DFT results

Within PBEsol, Ti₂CoCu (space group P4/mmm) (+2.25% shear strain between [100] and [001]) is found to have a DOS near EF (about ±0.2 eV) of 1.268 states/eV per atom, a spin polarization near the Fermi level of 0.09 %, an energy difference ΔE with respect to the unstrained lattice of 0.880 meV per atom and a shear stress τ of 0.954 GPa. NbWS₃Se (space group P3m1) (-2.4% biaxial strain in the (0001) plane) was studied in optB88-vdW, where its DOS near EF (about ±0.2 eV) equals 0.436 states/eV per atom. In experiments on ZnTe (F-43m), the volume is 28.08 Å³/atom (diffraction). Within SevenNet-l3i5+D3(BJ) (machine-learned potential), zinc telluride (space group P6₃mc) is found to have a mean atomic volume of 28.3 Å3/atom. Within vdW-DF-C09, barium iron niobate (space group P4/mmm) (remark: doubtful: it includes the strain energy of another functional's geometry) is found to have a formation energy from the elements of -2.85 eV per atom. MoNiCuAl (space group Pmmm) (-0.5% biaxial strain in the (001) plane) was studied in AM05, where its DOS near EF (about ±0.2 eV) equals 1.031 states/eV per atom and its average vF equals 2.587 10⁵ m/s. alpha-tantalum hemicarbide (+2% biaxial strain in the (0001) plane) was studied in PET-OMat-S (machine-learned potential), where its energy difference ΔE with respect to the unstrained lattice equals 14.83 meV per atom and its mean in-plane normal stress in the tension-positive convention equals 8.245 GPa. Within r2SCAN+rVV10, ZrSSe (space group P3m1) is found to have a GH of 24.49 GPa, a Young's modulus E in the Hill approximation of 59.84 GPa, an elastic stiffness c11 of 130.6 GPa, an elastic stiffness c12 of 26.67 GPa and an elastic stiffness c13 of 8.81 GPa. Within PBEsol, CdHgSnTe₄ (space group I-4) is found to have a mean atomic volume of 33.5 Å3/atom.